Calculated properties

Formula, Symmetry, System, Theory, Remark, Result, experiment
full-Heusler Co2MnSi, -, -, PBE, -, a-axis lattice constant 5.628 Å, "a = 5.659 Å (single crystal, 298 K, single-crystal X-ray diffraction)"
wurtzite CdSe, P63mc, -, "r²SCAN+rVV10, at 300 K with vibrations", -, V/N 28.5 A^3/atom, volume 28.05 Å³/atom (diffraction)
L10 FePt, P4/mmm, -, HSE06+D3, -, V/N 13.6 A^3/atom, volume 13.70 Å³/atom (diffraction)
Pd2Al, Pnma, -, vdW-DF3-opt2, -, V/N 14.4 A^3/atom, -
portlandite (Ca(OH)2), -, -, MS2, -, V/N 10.8 A^3/atom, volume 11.04 Å³/atom (diffraction)
MoI2, Cmce, -, PBE, it relaxed far from the starting structure, local spin moment on Mo 0.00 μ_B, -
SeO2, P4_2/mbc, -, revPBE, -, a-axis lattice constant 9.424 Å; c-axis lattice parameter 5.312 Å, "a = 8.362, c = 5.061 Å (286 K, diffraction)"
HfAu2, I4/mmm, -, HSEsol, -, total magnetic moment per atom 0.08 μB/atom, -
vacancy-ordered double perovskite Cs2SnI6, -, -, optB88-vdW, -, enthalpy of formation -0.97 eV per atom, -
α-GeS, -, based on the r²SCAN-rVV10 crystal structure, TASK, -, calculated minimum direct energy gap 1.69 eV, "smallest direct gap 1.7 eV (single crystal, 20 K, photoreflectance)"
Tm2CdS4, Fd-3m, at the r2SCAN geometry, CAM-B3LYP, 4f levels left out, calculated minimum direct energy gap 4.86 eV, "optical gap 2.4 eV (spinel, approximate, optical absorption)"
α-GaN, -, -, HSE06+D3, the highest of several in any direction, Γ-point LO phonon wavenumber 772 1/cm, "zone-centre LO phonon 740 cm⁻¹ (wurtzite, single crystal, 298 K, E1, Raman scattering)"
K2SiO3, P2_1/c, -, PBE0, it relaxed far from the starting structure, V/N 17.2 A^3/atom, volume 16.80 Å³/atom (diffraction)
Cs2Ba3(P2O7)2, P2_12_12_1, -, r²SCAN+D3, -, enthalpy of formation -2.88 eV per atom, -
YNiC2, Amm2, -, r²SCAN+rVV10, -, enthalpy of formation -0.46 eV per atom, -
C15 HfV2, -, -, PBE+D3, -, elastic constant C33 163 GPa; elastic constant C44 3.6 GPa; elastic constant C66 3.6 GPa, "C44 17 GPa (Laves C15, 200 K)"
LaSbS2Br2, P2_1/c, -, BLYP, it relaxed far from the starting structure, a-axis lattice constant 8.879 Å; unit cell dimension b 9.555 Å; c-axis lattice parameter 23.598 Å; β 107.95 degrees, -
alpha-BeO, -, -, MS2, -, elastic constant C33 500 GPa; elastic constant C44 146 GPa; elastic constant C66 168 GPa, "C33 491.6 GPa (bromellite, single crystal), C44 148 GPa (bromellite), C66 167 GPa (hexagonal)"
α-VIr, Cmmm, -, PBE, -, enthalpy of formation -0.53 eV per atom, -
cryolite (Na3AlF6), -, -, PBE0, -, enthalpy of formation -3.28 eV per atom, "formation enthalpy -3297 kJ/mol (cryolite, monoclinic, 298 K)"
Ba3NiTa2O9, P-3m1, -, RPBE, -, a-axis lattice constant 5.857 Å; c-axis lattice parameter 7.206 Å, "a = 5.755, c = 7.075 Å (diffraction)"
AlB2-type YSi2, -, -, RPBE, -, a-axis lattice constant 4.130 Å; c-axis lattice parameter 3.994 Å, "a = 3.85, c = 4.14 Å (AlB2 type)"
SrIn2As2, P63/mmc, -, r²SCAN+D4, -, elastic constant C33 97.1 GPa; elastic constant C44 31.2 GPa; elastic constant C66 35.0 GPa, -
SiI4, Pa-3, -, r2SCAN, -, a-axis lattice constant 12.306 Å, a = 12.01 Å (cubic)
TeCl4, C2/c, -, r²SCANh, -, enthalpy of formation -0.71 eV per atom, formation enthalpy -323 kJ/mol (298 K)
rocksalt AgBr, Fm-3m, -, revPBE+D3, -, elastic constant C33 78.4 GPa; elastic constant C44 5.5 GPa; elastic constant C66 5.5 GPa, "C44 7.3 GPa (single crystal, 298 K)"
delafossite AgInO2, -, at the r2SCAN geometry, G0W0 from PBE, -, calculated minimum direct energy gap 2.42 eV, "smallest direct gap 3.0 eV (3-layer polytype, powder, diffuse reflectance)"
tetragonal WSi2, -, -, r²SCAN+D4, -, elastic constant C33 599 GPa; elastic constant C44 225 GPa; elastic constant C66 223 GPa, "C33 552.3 GPa, C44 211.6 GPa, C66 217.5 GPa"
GdRh, Pm-3m, -, LDA, -, V/N 19.1 A^3/atom, volume 20.27 Å³/atom (diffraction)
H4B2O4, P2_1/c, -, vdW-DF2, -, enthalpy of formation -1.44 eV per atom, "H4B2O4 (phase not stated): formation enthalpy -1410 kJ/mol (single crystal, 298.15 K, solution reaction calorimetry)"
2H-MoSe2, P6_3/mmc, -, PBE0, -, calculated minimum direct energy gap 2.56 eV, "smallest direct gap 1.57 eV (300 K, A exciton transition energy, exciton binding not added)"
triclinic Ag2Mo2O7, -, -, r²SCANh, -, calculated band gap 2.94 eV, band gap 2.63 eV (diffuse reflectance)